PBEsol gives CoIrAl2 in #225 a D(E) averaged from about 0.2 eV below to about 0.2 eV above EF of 0.391 states/eV per atom and a Fermi-surface average of vF of 3.493 10⁵ m/s. LDA gives L10 FePt in #123 (under 20 GPa) a D(E) averaged from about 0.2 eV below to about 0.2 eV above EF of 0.783 states/eV per atom, a Fermi-surface average of vF of 4.316 10⁵ m/s, a spin polarization near EF of -8.16 % and a highest spin moment of any atom of 2.679 μ_B. Measurements on FePt (P4/mmm) find an ordered moment of 2.8 μB (for Fe, by neutron diffraction, on a bulk sample). r²SCAN+rVV10 gives AgO in #131 a D(E) averaged from about 0.2 eV below to about 0.2 eV above EF of 0.415 states/eV per atom and a Fermi-surface average of vF of 3.773 10⁵ m/s. LDA (VWN) predicts that WCu in #129 has a D(E) averaged from about 0.2 eV below to about 0.2 eV above EF of 0.558 states/eV per atom and a Fermi-surface average of vF of 4.160 10⁵ m/s. LDA gives Ir2Au2Ga3Al3 in #6 a D(E) averaged from about 0.2 eV below to about 0.2 eV above EF of 0.213 states/eV per atom. r2SCAN predicts that Hg3Bi2 in #224 (remark: doubtful) has a D(E) averaged from about 0.2 eV below to about 0.2 eV above EF of 0.509 states/eV per atom. PBE gives HfBrCl in #129 a D(E) averaged from about 0.2 eV below to about 0.2 eV above EF of 1.236 states/eV per atom. WC predicts that Cr3Si-type Nb3Si (in the unit cell of Nb3Ge) has a D(E) averaged from about 0.2 eV below to about 0.2 eV above EF of 1.336 states/eV per atom. PBE predicts that IrFe2Ni in #156 has a D(E) averaged from about 0.2 eV below to about 0.2 eV above EF of 1.402 states/eV per atom, a spin polarization near EF of -10.90 % and a highest spin moment of any atom of 2.672 μ_B. WC predicts that AgGa in #221 (in the unit cell of IrGa) has a D(E) averaged from about 0.2 eV below to about 0.2 eV above EF of 0.329 states/eV per atom and a Fermi-surface average of vF of 10.08 10⁵ m/s. PBE+D3(BJ) gives Hg2PbP2 in P-4m2 (at 1.5 GPa) a D(E) averaged from about 0.2 eV below to about 0.2 eV above EF of 0.461 states/eV per atom. PBEsol predicts that Li4CuAsF3 in #191 has a D(E) averaged from about 0.2 eV below to about 0.2 eV above EF of 0.446 states/eV per atom. PBEsol gives Ti2NbCN2 in P-3m1 (-4.5% biaxial strain in the (0001) plane) (remark: doubtful: the k-mesh, or the interpolation on it, may be too coarse) a D(E) averaged from about 0.2 eV below to about 0.2 eV above EF of 0.367 states/eV per atom. PBE predicts that PtNi3Cu2Al4 in #156 (biaxially strained by +1% in the (10-10) plane) has a D(E) averaged from about 0.2 eV below to about 0.2 eV above EF of 0.521 states/eV per atom. PBE predicts that MoWO4 in #65 has a D(E) averaged from about 0.2 eV below to about 0.2 eV above EF of 0.289 states/eV per atom. r2SCAN gives Nb3Ta3PtAl in #146 a D(E) averaged from about 0.2 eV below to about 0.2 eV above EF of 1.194 states/eV per atom. revPBE gives TaNb2ZrN4 in #160 a D(E) averaged from about 0.2 eV below to about 0.2 eV above EF of 0.429 states/eV per atom. PBE predicts that ZrN in #194 has a D(E) averaged from about 0.2 eV below to about 0.2 eV above EF of 0.345 states/eV per atom. PBEsol predicts that SrFe2SnO6 in #123 (under 8 GPa) has a D(E) averaged from about 0.2 eV below to about 0.2 eV above EF of 0.358 states/eV per atom, a spin polarization near EF of 1.85 % and a highest spin moment of any atom of 2.593 μ_B. PBE predicts that RbSn2PCl6 in #123 (biaxially strained by +2.4% in the (100) plane) has a D(E) averaged from about 0.2 eV below to about 0.2 eV above EF of 1.447 states/eV per atom. LDA (VWN) gives LuYIn2 in #225 a D(E) averaged from about 0.2 eV below to about 0.2 eV above EF of 0.623 states/eV per atom and a Fermi-surface average of vF of 4.438 10⁵ m/s. vdW-DF-C09 gives In4C2Sn in R3m (+4.5% biaxial strain in the (0001) plane) a D(E) averaged from about 0.2 eV below to about 0.2 eV above EF of 0.356 states/eV per atom. PBE predicts that Pb3Si5 in #25 (biaxially strained by -1% in the (001) plane) has a D(E) averaged from about 0.2 eV below to about 0.2 eV above EF of 0.274 states/eV per atom and an average in-plane normal stress (+ tensile, − compressive) of -0.584 GPa. PBEsol predicts that TlSbGe2N4 in #82 has a D(E) averaged from about 0.2 eV below to about 0.2 eV above EF of 0.434 states/eV per atom. LDA+SOC predicts that YCl in #164 has a D(E) averaged from about 0.2 eV below to about 0.2 eV above EF of 1.369 states/eV per atom and a Fermi-surface average of vF of 2.014 10⁵ m/s. PBEsol predicts that CsCl-type AgF (remark: doubtful) has a D(E) averaged from about 0.2 eV below to about 0.2 eV above EF of 0.148 states/eV per atom. LDA predicts that Hf2SSe2Te in #156 (biaxially strained by -2.4% in the (0001) plane) has a D(E) averaged from about 0.2 eV below to about 0.2 eV above EF of 0.231 states/eV per atom. PBEsol gives Sr2TiBiO6 in #123 (in the unit cell of Sr2TiNbO6) a D(E) averaged from about 0.2 eV below to about 0.2 eV above EF of 0.084 states/eV per atom. PBEsol predicts that MgCdCu2O4 in #99 has a D(E) averaged from about 0.2 eV below to about 0.2 eV above EF of 0.272 states/eV per atom. optB86b-vdW predicts that fluorite-type CoSi2 in #225 (sheared by +4.5% between the [001] and [110] axes) has a D(E) averaged from about 0.2 eV below to about 0.2 eV above EF of 0.354 states/eV per atom, a Fermi-surface average of vF of 7.191 10⁵ m/s, an E(ε) − E(0) of 7.292 meV atom⁻¹ and a shear component of the stress tensor of 3.945 GPa. LDA predicts that a freestanding sheet of NiSBr (uniaxial strain εxx = +3%, x ∥ shortest lattice vector) has a D(E) averaged from about 0.2 eV below to about 0.2 eV above EF of 0.652 states/eV per atom, an E(ε) − E(0) of 5.682 meV atom⁻¹ and an in-plane uniaxial stress (+ tensile, − compressive) of 2.506 N/m. r2SCAN predicts that Hf4TiSi5 in #71 has a D(E) averaged from about 0.2 eV below to about 0.2 eV above EF of 0.226 states/eV per atom.